Simulation summary

PBEsol predicts that Zr<sub>3</sub>Co<sub>2</sub>Cu<sub>3</sub> (P-62m) has a lowest optical phonon at the zone centre (negative if imaginary) of 95.23 cm⁻¹. r²SCAN gives the point defect Al<sub>Co</sub> in CoV (Pm-3m) (1 in 16) a density of states within about 0.4 eV of the Fermi level of 0.694 states/eV per atom, a spin polarisation near the Fermi level of 67.53 %, a net spin moment of the cell of 31.18 μB and a largest spin moment on one atom of 1.570 μB. PBEsol gives ordered CdSe<sub>0.2</sub>Te<sub>0.8</sub> (Imm2) a volume of 32.9 Å³ per atom. MGGAC predicts that CsScS<sub>2</sub> (R3m) (remark: doubtful) has a hole mass (harmonic mean over directions) of 0.665 m_e. PBEsol gives a (0001) slab of Ta<sub>3</sub>Te<sub>4</sub> (P6<sub>3</sub>/m) (3.6 Å film) a density of states within about 0.2 eV of the Fermi level of 0.517 states/eV per atom. PBEsol gives a (11-20) slab of Ta<sub>2</sub>Nb<sub>2</sub>CN<sub>3</sub> (P-3m1) (7.7 Å film) a density of states within about 0.2 eV of the Fermi level of 0.531 states/eV per atom. r2SCAN+D3(BJ) gives an atomically thin sheet of ordered Hf<sub>0.5</sub>Zr<sub>0.25</sub>Ti<sub>0.25</sub>S<sub>2</sub> (Pm) (1 layer) an electron affinity of 5.60 eV. MS0 gives the neutral point defect V<sub>Te</sub> in SnCr<sub>2</sub>Te<sub>4</sub> (I4<sub>1</sub>/amd) (28-atom cell) (remark: doubtful: the moment doesn't fit the electron count, so bands are partly filled on this k-mesh) a theoretical gap between filled and empty levels of 0.000 eV. PBEsol gives the neutral point defect V<sub>Al</sub> (site 3 of 3) in AgAl<sub>5</sub> (P4/mmm) (24-atom cell) a density of states within about 0.4 eV of the Fermi level of 0.393 states/eV per atom. vdW-DF2 gives FePt<sub>3</sub> (P4/mmm) a density of states within about 0.4 eV of the Fermi level of 0.963 states/eV per atom and a largest spin moment on one atom of 3.209 μB. As measured, FePt3 (Cu3Au type, Pm-3m) has an ordered moment of 3.3 μB (for Fe, atomically ordered, neutron diffraction). HSE06 predicts that FeAlF<sub>6</sub> (R-3) has a theoretical widest gap near the Fermi level of 5.587 eV, a theoretical gap between filled and empty levels of 5.587 eV and a largest spin moment on one atom of 4.309 μB. r2SCAN+rVV10 gives YCo<sub>2</sub>AlC (Cmcm) a volume of 13.5 Å³ per atom. PET-OMat-S (machine-learned potential) predicts that Ta<sub>5</sub>Mo<sub>2</sub> (C2/m) (remark: without LO-TO splitting) has a highest zone-center phonon of 214 cm⁻¹. MACE-MPA-0 (machine-learned potential) predicts that a neutral Cl vacancy (site 1 of 3) in HMnCl3 (P-1) (30-atom cell, from the pure elements) (remark: not the ground state; doubtful: it includes the strain energy of another functional's geometry) has a formation energy of 1.97 eV. HSE06 predicts that LaZnHfAs3 (P21/m) has a density of states within about 0.4 eV of the Fermi level of 0.088 states/eV per atom. vdW-DF-C09 gives the point defect Co<sub>Fe</sub> in Zr<sub>2</sub>Nb<sub>3</sub>Fe (R-3m) (1 in 4) (remark: doubtful: it includes the strain energy of another functional's geometry) a substitution energy of -0.05 eV. PBEsol predicts that the (101) surface of Rb2TeO2F4 (I4/m) (5.1 Å film) has a theoretical smallest direct gap of 3.452 eV. HSE06 predicts that Ca<sub>4</sub>Pt<sub>2</sub>Pd (R-3m) has a volume of 24.5 Å³ per atom. r²SCAN gives the (11-20) surface of Mg2Cd3Te5 (R3m) (9.2 Å film) a theoretical smallest direct gap of 2.263 eV. In experiments on Cd0.6Mg0.4Te (alloy, F-43m), the band gap is 2.35 eV (film, 5 K). r2SCAN+D4 predicts that the point defect S<sub>Te</sub> in K<sub>3</sub>TeH (Pm-3m) (1 in 8) has a substitution energy of 0.33 eV. r²SCAN gives Ta substituting for Hf in a sheet of HfSHBr (1 in 9) (remark: doubtful) a work function of 4.92 eV. PBEsol predicts that the (110) surface of ScNi2Al (Fm-3m) (4.2 Å film) has a surface energy of 1.52 J/m². HSE06 gives a (001) slab of V<sub>11</sub>Fe (Immm) (18.6 Å film) a work function of 4.99 eV. r²SCAN gives Hf substituting for Nb in NbVO5 (Pnma) (1 in 4) a lattice constant a of 11.97 Å, a lattice constant b of 5.593 Å, a lattice constant c of 7.033 Å, a mean distance from the doped site to its 6 nearest neighbours of 2.060 Å and a change in volume per atom of 2.019 %. PBEsol+D3(BJ) gives an atomically thin sheet of SnZnTe<sub>2</sub> (P6<sub>3</sub>mc) (1 layer) (remark: doubtful) an ionization energy of 5.70 eV. WC gives a (110) slab of Co<sub>2</sub>Ni<sub>3</sub>Al<sub>2</sub> (C2/m) (9.8 Å film) a density of states within about 0.2 eV of the Fermi level of 0.990 states/eV per atom, a spin polarisation near the Fermi level of -44.13 % and a largest spin moment on one atom of 1.374 μB. PBEsol gives a (110) slab of Au<sub>5</sub>In (P2/m) (11.4 Å film) (remark: doubtful: the cells may differ in a second way, such as a distortion that only some of them made, so their differences needn't come from the stated change) a surface energy of 0.84 J/m². PBEsol predicts that a (110) slab of Sc<sub>3</sub>Ir<sub>2</sub>Zn (P4/mmm) (9.0 Å film) has a work function of 3.96 eV. r²SCAN gives a (101) slab of Rh<sub>2</sub>PdZn<sub>3</sub> (P4/mmm) (11.3 Å film) a theoretical band gap of 0.00 eV. PET-MAD-S 1.6 (machine-learned potential) gives a (110) slab of HfAs (Cmcm) (10.0 Å film) a surface energy of 1.66 J/m². WC predicts that Zr<sub>4</sub>GeC<sub>2</sub>S (P-6m2) has a density of states within about 0.2 eV of the Fermi level of 0.357 states/eV per atom. r2SCAN+SOC gives a (110) slab of Ru (Fm-3m) (16.0 Å film) (remark: doubtful: it includes the strain energy of another functional's geometry) a surface energy of 2.92 J/m².